First-principles data

DFT-PBE run on cubic Ni3Fe [Fm-3m, no. 225] finished: mean Fermi speed = 2.458 10⁵ m/s, largest on-site spin moment = 2.833 Bohr magnetons [lab value: Ni3Fe (Pm-3m): ordered moment 2.97 μB (for Fe, neutron diffraction)]
DFT (r2SCAN) run on Hf3ZrC2N2 [I4/mmm], -1.5% biaxial strain in the (001) plane finished: lattice strain perpendicular to the (001) planes = 0.631 %
DFT-PBEsol run on PbCl2-type barium dibromide, at 8 gigapascals finished: mean atomic volume = 27.1 Å3/atom [lab value: BaBr2 (Pnma) at ambient pressure: volume 33.90 Å³/atom (diffraction)]
optB86b-vdW run on GaSbSe3, 2D sheet (remark: doubtful) finished: ionisation energy = 5.66 eV
DFT-PBE run on monoclinic ZrTaNbN3 [C2/c, no. 15], uniaxial strain ∥ [001]: -0.5% finished: cell parameter a = 5.562 angstrom, b-axis length = 9.399 angstrom, unit cell dimension c = 5.427 angstrom, ρ_calc = 10.03 g cm⁻³, mean NN distance = 2.194 angstrom, d_min(Nb–first shell) = 2.219 angstrom
DFT (LDA) run on trigonal Pb2SnI6 [P-3m1, no. 164] finished: mean atomic volume = 37.6 Å3/atom
PBE+D3(BJ) run on trigonal TaWS2Se2 [P3m1, no. 156], (0001) in-plane biaxial strain of +1%, no out-of-plane cell relaxation finished: electronic density of states near the Fermi level (within about 0.4 eV) = 0.339 states/eV per atom, strain-induced change in total energy = 2.775 meV atom⁻¹, mean in-plane stress σ∥ (positive = tensile) = 2.407 GPa
DFT-PBEsol run on orthorhombic ditantalum pentoxide [Pmmn, no. 59], (100) biaxial strain, ε = +0.5% finished: cell parameter a = 3.829 angstrom, b-axis length = 13.08 angstrom, unit cell dimension c = 3.886 angstrom, ρ_calc = 7.540 g cm⁻³, mean NN distance = 1.922 angstrom, d_min(O–first shell) = 1.893 angstrom [lab value: unstrained Ta2O5 (phase not stated): density 8.02 g/cm³]
optB88-vdW run on orthorhombic Fe2MnPt3Ni2 [Pmmm, no. 47] finished: electronic density of states near the Fermi level (within about 0.2 eV) = 0.905 states/eV per atom, near-EF spin polarization = -26.31 %, largest on-site spin moment = 3.208 Bohr magnetons
SCAN run on tetragonal ordered Mg0.2Zn0.8O [I-4m2, no. 119] finished: directional harmonic mean hole mass ⟨1/mh*⟩⁻¹ = 0.745 m0
DFT-PBE run on AlTaO4 [C2/m], +1.5% biaxial strain in the (001) plane finished: conduction-band effective mass = 1.38 m0
DFT (r2SCAN) run on monoclinic ordered Sc0.25Ga0.25Al0.5N [Pm, no. 6] finished: conduction-band effective mass = 0.33 m0
DFT-PBEsol run on Mn2Ta2O7 [Fd-3m] (remark: not the ground state) finished: formation energy = -2.25 eV/atom
DFT-PBEsol run on orthorhombic ordered CdSe0.5Te0.5 [Pmc21, no. 26] finished: mean atomic volume = 31.1 Å3/atom
PET-OMAD-S (machine-learned potential) run on monoclinic GaAlO3 [C2/m, no. 12], under +1.8% shear between [010] and [001] finished: strain-induced change in total energy = 0.548 meV atom⁻¹, shear stress τ = 1.006 GPa
LAK run on TiSn2Se6 [C2/m] finished: electronic density of states near the Fermi level (within about 0.2 eV) = 0.151 states/eV per atom
DFT (r2SCAN) run on orthorhombic ordered Mg0.4Cd0.6O [Imm2, no. 44] finished: theoretical energy band gap = 0.96 eV
DFT-PBEsol run on MnCoFe6 [R-3m] finished: formation energy = 0.03 eV/atom
MACE-MPA-0 (machine-learned potential) run on monoclinic TaNbO5 [Pm, no. 6] (remark: doubtful) finished: mean atomic volume = 14.3 Å3/atom
rigid-ion Morse (force field) run on monoclinic ordered Sn0.25Ge0.25Si0.5O2 [Pm, no. 6], (100) in-plane biaxial strain of -2.25%, no out-of-plane cell relaxation finished: strain-induced change in total energy = 20.25 meV atom⁻¹, mean in-plane stress σ∥ (positive = tensile) = -16.06 GPa
WC run on CaZn3O4 [Amm2] finished: mean atomic volume = 13.4 Å3/atom
DFT-PBEsol run on willemite-II trisilicon tetranitride [I-43d, no. 220] (remark: doubtful) finished: directional harmonic mean hole mass ⟨1/mh*⟩⁻¹ = 1.325 m0
PET-OMat-S (machine-learned potential) run on Pb2HfTiO6 [P4mm], +2% biaxial strain in the (001) plane finished: strain-induced change in total energy = 7.137 meV atom⁻¹, mean in-plane stress σ∥ (positive = tensile) = 4.210 GPa
B3LYP run on rock-salt silver monochloride, (111) biaxial strain, ε = +1.6% finished: theoretical smallest valence-to-conduction band gap at the same k-point = 4.849 eV [lab value: unstrained AgCl (Fm-3m): smallest direct gap 5.1 eV (roughly, at an unstated temperature, from the absorption edge)]